Simulation summary

MACE-MPA-0 (machine-learned potential) gives LiGaGeO4 (I-4) a bulk modulus K of 55 GPa.

DFT (PBEsol) gives Au4In3Sb3 (P3m1) (ε_biax = +2% in the (0001) plane, all other strains zero) a N(E) within ~0.2 eV of EF of 0.388 states/eV per atom, a strain-induced change in total energy of 9.955 meV per atom and an average in-plane normal stress (+ tensile, − compressive) of 3.237 GPa.

r2SCAN+D3(BJ) gives In3Se2S (P3m1) (pressure: 3 GPa) an atomic volume of 26 Å³ per atom.

r2SCAN meta-GGA gives CsAuS (Cmcm) an atomic volume of 34 Å³ per atom.

HSE06 hybrid DFT gives La4Sn3 (R-3) a N(E) within ~0.4 eV of EF of 0.450 states/eV per atom.

MACE-MPA-0 (machine-learned potential) predicts that ScGaMgO4 (R3m) has a Hill shear modulus of 63.46 GPa, a VRH-averaged elastic modulus E of 167.3 GPa, a C11 of 241.7 GPa, a C12 of 124.1 GPa, a C13 of 104.9 GPa and a C33 of 229.9 GPa.

PET-MAD-S 1.6 (machine-learned potential) gives CuSiP2 (I-42d) a lowest optical phonon frequency at Γ (imaginary shown as negative) of 114.7 cm⁻¹.

MS2 gives Rb2FeO4 (Cmcm) (ferromagnetic (001) planes stacked antiferromagnetically) (remark: doubtful: it includes the strain energy of another functional's geometry) an energy difference E − E(FM start) of -1.79 meV per Fe atom.

DFT (PBEsol) gives MnFe3Co2Pt4 (Pmm2) (remark: doubtful) an atomic volume of 13 Å³ per atom.

HSE06+D3 gives AsSe2 (C2) an atomic volume of 28 Å³ per atom.

HSE12s predicts that NbTa5Mo6 (Immm) (+5.4% shear strain between [001] and [010]) has a calculated Eg of 0.0 eV.

OFR2 gives Ag2Al5 (C2/m) a N(E) within ~0.2 eV of EF of 0.375 states/eV per atom.

DFT-LDA predicts that ordered MgMnS1.5Te0.5 (Cm) (↑↑↓ spin order) has a maximum site-projected spin moment of 4.365 Bohr magnetons and a relative total energy (ferromagnetic start = 0) of -244.0 meV per Mn atom.

DFT-LDA predicts that hexagonal Ta2N (P-31m) (-1.5% isotropic strain within the (0001) plane) (remark: doubtful) has a strain-induced change in total energy of 8.894 meV per atom.

SCAN+rVV10 predicts that IrTl2BiO8 (Cmmm) has a magnetization M of 0.2 μB per atom.

TASK predicts that Hf3Sn2S3Se7 (P3m1) has a calculated minimum direct band gap of 1.718 eV.

MACE-MPA-0 (machine-learned potential) gives PdNi2B (Cmcm) (+1% isotropic strain within the (001) plane) a strain-induced change in total energy of 1.616 meV per atom and an average in-plane normal stress (+ tensile, − compressive) of 2.418 GPa.

MACE-MPA-0 (machine-learned potential) predicts that La12AlSn3 (P4/mmm) has a Hill shear modulus of 23.46 GPa, a VRH-averaged elastic modulus E of 58.37 GPa, a C11 of 58.20 GPa, a C12 of 28.33 GPa, a C13 of 27.57 GPa and a C33 of 58.50 GPa.

HSE06 hybrid DFT gives IrMn (P4/mmm) (+1% biaxial strain in the (001) plane) a calculated Eg of 0.0 eV.

DFT-LDA gives VNi7 (Fm-3m) (remark: doubtful; without LO-TO splitting) a highest-frequency Γ mode without LO–TO splitting of 323 cm⁻¹.

r2SCAN meta-GGA gives Y2ZrC3 (P-3m1) a calculated Eg of 0.0 eV.

HSE06 hybrid DFT predicts that TiCu2Al (P4/mmm) has an atomic volume of 14 Å³ per atom. As measured, TiCu2Al (Fm-3m) has a volume of 13.66 Å³/atom (diffraction).

DFT (PBEsol) predicts that ordered RuAl1.5Ga0.5 (C2) has an atomic volume of 14 Å³ per atom.

r2SCAN meta-GGA predicts that TaSn2S6 (R-3) (+2.25% [11-20]/[0001] shear strain) has a N(E) within ~0.2 eV of EF of 0.222 states/eV per atom.

PET-OMat-S (machine-learned potential) gives Mg2Ir4InGe3 (P-4m2) (remark: without LO-TO splitting) a highest-frequency Γ mode without LO–TO splitting of 293 cm⁻¹.

r2SCAN+D3(BJ) predicts that α-V2O5 (Pmmn) (remark: doubtful: it relaxed to a cell whose proportions differ from the given one's by over 8%) has a median optical transition energy E_med of 5.453 eV.

HSE06+D3(BJ) gives 6R-TaSe2 (R3m) (-0.5% isotropic strain within the (0001) plane) a N(E) within ~0.2 eV of EF of 0.480 states/eV per atom.

r2SCAN+D3(BJ) predicts that BaPbBr (R-3m) (at the lattice parameters of BaPbI) has an avg. NN distance rNN of 3.204 Å and a mean Br-site bond distance (CN = 3) of 3.245 Å.

MACE-MPA-0 (machine-learned potential) gives PbO2 (Pnma) an atomic volume of 14 Å³ per atom. When PbO2 (P42/mnm) is measured, the volume is 13.88 Å³/atom (diffraction).

HSE06+D3(BJ) gives C10H4Cl5NO2S (P-1) an atomic volume of 15 Å³ per atom. Measurements on it find a volume of 15.86 Å³/atom (294 K, diffraction).

DFT (PBEsol) predicts that NbW2Al (I4/mmm) has a calculated Eg of 0.0 eV.

SCAN gives Co2Sn3 (P-4c2) (remark: doubtful) a spin polarization near EF of -28.85 % and a maximum site-projected spin moment of 1.045 Bohr magnetons.